First-principles data

Measurements on PdCu3 (P4mm) find a volume of 12.61 Å³/atom (diffraction). With r2SCAN-L, we obtain for one-dimensional long-period superstructure PdCu3 (P4/mmm) a cell volume per atom of 13 Å3/atom. With rev-vdW-DF2, we obtain for MoTeSe (P-3m1, no. 164) a cell volume per atom of 23 Å3/atom. With r2SCAN+rVV10, we obtain for Bi4SbS7 (Cm, no. 8) a cell volume per atom of 25 Å3/atom. Calculations on ScNi2Ge (P63/mmc, no. 194) with r2SCAN yield a cell volume per atom of 14 Å3/atom. With r2SCAN, we obtain for Co4Pd5 (I4/mmm) a cell volume per atom of 13 Å3/atom. When W (Pm-3n) is measured, the volume is 16.42 Å³/atom (diffraction). With r2SCAN, we obtain for W (Pm-3n, no. 223) a cell volume per atom of 16 Å3/atom. Calculations on Cu2HgSnTe3S (Cm, no. 8) with r2SCAN+rVV10 yield a cell volume per atom of 27 Å3/atom. Calculations on K4CaI6 (R-3c, no. 167) with r2SCAN+rVV10 yield a cell volume per atom of 41 Å3/atom.